{"compound": "HfTaSi₂O₈", "space_group": "#12", "method": "PBE+D3(BJ)", "remark": "doubtful", "length of lattice vector a [Å]": 14.68}
{"compound": "CsCl-type RuSi", "space_group": "Pm-3m", "system": "+1% biaxial strain in the (001) plane", "method": "GGA-PBE", "average volume per atom [Å³/atom]": 12.8}
{"compound": "C15 ZrV₂", "space_group": "#227", "system": "+2.4% isotropic strain within the (001) plane", "method": "r²SCAN", "average volume per atom [Å³/atom]": 16.5, "lab value": "unstrained ZrV2 (Fd-3m): volume = 17.09 Å³/atom (diffraction)"}
{"compound": "MgAl₂CGe", "space_group": "#156", "method": "PET-OMAD-S (machine-learned potential)", "VRH shear modulus G [GPa]": 18.78, "VRH Young's modulus [GPa]": 52.66, "single-crystal elastic constant C11 [GPa]": 129.6, "single-crystal elastic constant C12 [GPa]": 109.9, "single-crystal elastic constant C13 [GPa]": 53.63, "single-crystal elastic constant C33 [GPa]": 125.2}
{"compound": "Ba₃SnTi₂O₉", "space_group": "#123", "system": "same cell size and shape as Pb₃SnTi₂O₉", "method": "GGA-PBE", "theoretical electronic band gap [eV]": 1.87}
{"compound": "Ga2AlP2As", "space_group": "P3m1", "system": "-3.6% biaxial strain in the (0001) plane, other dimensions held", "method": "HSE06@PBE", "theoretical minimum direct band gap [eV]": 2.467}
{"compound": "CdZnS2", "space_group": "I-42d", "method": "MACE-MPA-0 (machine-learned potential)", "VRH shear modulus G [GPa]": 23.32, "VRH Young's modulus [GPa]": 61.86, "single-crystal elastic constant C11 [GPa]": 78.80, "single-crystal elastic constant C12 [GPa]": 50.82, "single-crystal elastic constant C13 [GPa]": 50.19, "single-crystal elastic constant C33 [GPa]": 74.65}
{"compound": "RuNiSi₄", "space_group": "#166", "system": "at a pressure of 6 GPa", "method": "GGA-PBEsol", "theoretical electronic band gap [eV]": 0.00}
{"compound": "berthierite (FeSb2S4)", "space_group": "Pnma", "system": "-1.2% biaxial strain in the (001) plane", "method": "r²SCAN", "total energy per atom referenced to zero strain [meV per atom]": 2.336, "mean biaxial stress (tension positive) [GPa]": -1.502}
{"compound": "MgO", "space_group": "#166", "system": "+1% isotropic strain within the (0001) plane", "method": "rigid-ion Morse (force field)", "average volume per atom [Å³/atom]": 9.8, "lab value": "unstrained MgO (Fm-3m): volume = 9.34 Å³/atom (diffraction)"}
{"compound": "MnCoPtNi", "space_group": "#47", "system": "-2.25% biaxial strain parallel to (100), zero out-of-plane strain", "method": "GGA-PBEsol", "remark": "doubtful", "density of states within about 0.2 eV of the Fermi energy [states/eV per atom]": 1.027, "total energy per atom referenced to zero strain [meV per atom]": 21.68}
{"compound": "AgFeC₂O₆", "space_group": "#148", "system": "-3% [0001] uniaxial strain, lateral dimensions fixed", "method": "revPBE", "remark": "not the ground state", "largest on-site spin moment [μB]": 4.040}
{"compound": "MoCoNi", "space_group": "#156", "method": "GGA-PBEsol", "E_form [eV per atom]": 0.20}
{"compound": "VNbO₄", "space_group": "#65", "system": "-1.6% isotropic strain within the (001) plane", "method": "PET-OMat-S (machine-learned potential)", "average volume per atom [Å³/atom]": 11.4}
{"compound": "GaAlAsSb", "space_group": "R3m", "method": "MACE-MPA-0 (machine-learned potential)", "remark": "without LO-TO splitting", "highest Γ-point phonon frequency [cm⁻¹]": 305}
{"compound": "Ru₂WVO₈", "space_group": "#65", "method": "WC", "average volume per atom [Å³/atom]": 10.4}
{"compound": "PtS₂", "space_group": "#164", "method": "DFT-LDA", "lowest zone-center optical phonon frequency (negative if imaginary) [cm⁻¹]": 294.3}
{"compound": "GeC₇", "space_group": "#215", "method": "GGA-PBEsol", "mh* (harmonic average over directions) [m_0]": 0.351}
{"compound": "ordered Rb₂K₀.₅Na₀.₅AuO", "space_group": "#123", "system": "-4.5% biaxial strain parallel to (001), zero out-of-plane strain", "method": "GGA-PBEsol", "remark": "doubtful", "total energy per atom referenced to zero strain [meV per atom]": 21.94}
{"compound": "Fe2PtNi5", "space_group": "Pmmm", "system": "-3.6% biaxial strain in the (100) plane", "method": "GGA-PBEsol", "remark": "doubtful", "total energy per atom referenced to zero strain [meV per atom]": 32.47}
{"compound": "ordered Ba₀.₅Sr₀.₅TiO₃", "space_group": "#38", "system": "-4.5% [001] uniaxial strain, lateral dimensions fixed", "method": "GGA-PBEsol", "theoretical electronic band gap [eV]": 1.68, "lab value": "Ba0.5Sr0.5TiO3 (alloy, Pm-3m): optical gap = 3.96 eV (film)"}
{"compound": "WSeS", "space_group": "#164", "system": "+2.4% uniaxial strain parallel to [11̄00]", "method": "PBE+D3(BJ)", "electron band mass [m_0]": 0.43}
{"compound": "Tl3AsSe3", "space_group": "R3m", "system": "at 3 GPa", "method": "GGA-PBE", "average volume per atom [Å³/atom]": 27.6, "lab value": "Tl3AsSe3 (R3m) at ambient pressure: volume = 28.50 Å³/atom (diffraction)"}
{"compound": "Co2OS", "space_group": "P-4m2", "system": "spins alternating (110) planes", "method": "GGA-PBE", "average volume per atom [Å³/atom]": 12.1}
{"compound": "cubic Ba2BiTaO6", "space_group": "Fm-3m", "method": "DFT-LDA", "theoretical electronic band gap [eV]": 2.67, "lab value": "Ba2BiTaO6 (R-3): band gap = 3.2 eV (film, 40 nm, optical absorption)"}
{"compound": "RhPd", "space_group": "#123", "system": "-1.2% uniaxial strain parallel to [110]", "method": "MACE-MPA-0 (machine-learned potential)", "average volume per atom [Å³/atom]": 14.7}
{"compound": "ScAlO3", "space_group": "R3c", "method": "GGA-PBE", "remark": "without LO-TO splitting", "highest Γ-point phonon frequency [cm⁻¹]": 683}
{"compound": "ZrMo₂ Laves phase", "system": "-0.8% isotropic strain within the (001) plane", "method": "GGA-PBEsol", "theoretical electronic band gap [eV]": 0.00, "lab value": "unstrained ZrMo2 (Laves, Fd-3m): band gap = 0 eV (a metal, no gap)"}
{"compound": "Ge₂InSbTe₅", "space_group": "#156", "system": "-1.5% uniaxial strain parallel to [11̄00]", "method": "rVV10", "remark": "doubtful", "density of states within about 0.2 eV of the Fermi energy [states/eV per atom]": 0.336}
{"compound": "GeSiN₂O", "space_group": "#4", "system": "+0.75% isotropic strain within the (010) plane", "method": "DFT-LDA", "theoretical minimum direct band gap [eV]": 3.669}
{"compound": "ZnO", "space_group": "#216", "method": "DFT-LDA", "VRH shear modulus G [GPa]": 42.37, "VRH Young's modulus [GPa]": 117.0, "single-crystal elastic constant C11 [GPa]": 190.2, "single-crystal elastic constant C12 [GPa]": 149.2, "single-crystal elastic constant C44 [GPa]": 68.61, "lab value": "ZnO (P63mc): Young's modulus = 123 GPa; ZnO (zincite, P63mc): shear modulus = 44.2 GPa (polycrystal, 298 K, 99% dense, ultrasonic interferometry)"}
{"compound": "ordered MnSe₀.₇₅Te₀.₂₅", "space_group": "#25", "system": "-3.6% [100] uniaxial strain, lateral dimensions fixed", "method": "GGA-PBE", "largest on-site spin moment [μB]": 3.866, "total energy per atom referenced to zero strain [meV per atom]": 8.966, "uniaxial tensile stress (negative in compression) [GPa]": -3.610}